According to AM05, C2Mn3Zn (P63/mmc, no. 194) (FM state) has a magnetic moment per atom of 0.9 μ_B/atom.
According to WC, Ga5Mn4Ni (P4/mmm, no. 123) has a magnetic moment per atom of 1.0 μ_B/atom.
At the PBEsol level, TiCr2AlC2 (P63/mmc) (at 20 GPa) shows a magnetic moment per atom of 0.0 μ_B/atom.
At the TM level, Co5Ir2Pt3 (P3m1, no. 156) (biaxially strained by +2.25% in the (0001) plane) shows a magnetic moment per atom of 1.1 μ_B/atom.
According to PBEsol, BaFeLaO6Ta (I-4, no. 82) (-1.6% strain applied along the [100] axis) has a magnetic moment per atom of 0.4 μ_B/atom.
At the BLYP+U level, C4H12Cl2CoN20 (P4nc, no. 104) shows a magnetic moment per atom of 0.1 μ_B/atom.
According to HSE06, F6RbU (R-3, no. 148) has a magnetic moment per atom of 0.1 μ_B/atom.
At the r2SCAN+rVV10 level, FePt5Zn4 (P4/mmm, no. 123) shows a magnetic moment per atom of 0.4 μ_B/atom.
At the PBEsol level, Al3MnNi2Y3 (P-62m, no. 189) (biaxially strained by -2.25% in the (0001) plane) shows a magnetic moment per atom of 0.3 μ_B/atom.
According to PBEsol, F3Mn (Pm-3m, no. 221) (FM state) has a magnetic moment per atom of 1.0 μ_B/atom.
According to HSE06, LiNaNiO2Rb (I-4m2, no. 119) has a magnetic moment per atom of 0.2 μ_B/atom.
At the r2SCAN level, Mn3Pt7 (C2/m, no. 12) (-3% strain applied along the [010] axis) shows a magnetic moment per atom of 1.4 μ_B/atom.
At the PBEsol level, CoP2SrV (I-4m2, no. 119) shows a magnetic moment per atom of 0.1 μ_B/atom.
According to PBEsol, CsRbMgCrH6 (P3m1) (spins alternating (0001) planes) has a magnetic moment per atom of 0.0 μ_B/atom.
According to HSE06, CoO6WY2 (R-3, no. 148) has a magnetic moment per atom of 0.3 μ_B/atom.
According to PBEsol+SOC, K2PuCl6 (P-3m1) has a magnetic moment per atom of 0.4 μ_B/atom.
According to SOGGA, Ba2CoB2O6 (R-3m) has a magnetic moment per atom of 0.3 μ_B/atom.
According to HISS, Fe4TaZn (F-43m, no. 216) has a magnetic moment per atom of 1.6 μ_B/atom.
According to TM, CrSbZr (Pnma, no. 62) has a magnetic moment per atom of 0.0 μ_B/atom.
At the MVS level, Cr2Se2ClI (Pmm2) (+3% biaxial strain in the (001) plane) shows a magnetic moment per atom of 1.0 μ_B/atom.
According to revTPSS, Cl6CoRh (R-3, no. 148) has a magnetic moment per atom of 0.5 μ_B/atom.
According to PBEsol, Al6CoRu (R3m, no. 160) has a magnetic moment per atom of 0.1 μ_B/atom.
At the MN15-L level, FePd2Ni (P2/m) (at 12 GPa) shows a magnetic moment per atom of 1.1 μ_B/atom.
At the PBEsol level, L10 FePt shows a magnetic moment per atom of 1.6 μ_B/atom. In the lab, it shows a net moment of 1.7 μB/atom.